Calculated properties

scheelite-type lead tungstate; SCAN; bulk modulus B: 80 GPa; vs experiment: bulk modulus = 67 GPa
fcc iridium [#225]; rev-vdW-DF2; volume per atom: 14.3 Å3/atom; vs experiment: volume = 14.15 Å³/atom (diffraction)
Ba2YGaTe5 [#36], on the r2SCAN+rVV10 structure; r2SCANh; theoretical lowest direct bandgap: 1.17 eV; vs experiment: band gap = 1.08 eV (powder, diffuse reflectance)
EuVO4 (europium orthovanadate) [#141], on the r2SCAN structure; r2SCAN0; theoretical lowest direct bandgap: 4.86 eV
AuBe5-type ZrNi5 [F-43m]; optB86b-vdW; volume per atom: 12.3 Å3/atom
cubic niobium carbide; BLYP; longitudinal sound velocity: 8.37 km/s; speed of sound (shear): 5.00 km/s; Debye temp.: 724 K; vs experiment: Debye temperature = 742 K (from elastic constants, per gram-atom of alloy)
Pb2(VO)3(SeO3)5 [#62]; RPBE (remark: it relaxed far from the starting structure); spin moment per V atom: 0.67 Bohr magnetons
Eu3S4 (europium(II,III) sulfide) [#220]; optB86b-vdW; spin moment per Eu atom: 6.43 Bohr magnetons
Na2In2GeS6 [#9]; PBE; ΔE_f: -0.76 eV/atom
CdCl2-type nickel chloride [#166]; PBE0 (remark: in its own antiferromagnetic order); magnetization M: 0.00 μ_B/atom
α-bismuth telluride; PBE+D3; volume per atom: 33.7 Å3/atom; vs experiment: volume = 33.95 Å³/atom (diffraction)
CdSb-type zinc monoantimonide; revPBE+D3; volume per atom: 23.4 Å3/atom; vs experiment: volume = 24.41 Å³/atom (diffraction)
cubic thorium dioxide; B3LYP; volume per atom: 15.0 Å3/atom; vs experiment: volume = 14.57 Å³/atom (diffraction)
anatase TiO2 [I41/amd]; HSEsol (remark: without LO-TO splitting); maximum zone-center phonon frequency (no LO-TO splitting): 653 cm^-1; vs experiment: highest zone-centre phonon = 639 cm⁻¹ (anatase, powder, Raman)
Y3Fe5O12 [Ia-3d]; r2SCAN+D4; volume per atom: 11.7 Å3/atom; vs experiment: volume = 11.79 Å³/atom (diffraction)
CsMnBr3 (cesium manganese bromide) [#194]; r2SCAN+D3; polycrystalline shear modulus G: 8.19 GPa; E (polycrystalline average): 21.2 GPa; Poisson's ratio of a randomly oriented polycrystal: 0.295; elastic tensor component C11: 31.9 GPa; elastic tensor component C12: 10.9 GPa; elastic tensor component C13: 6.5 GPa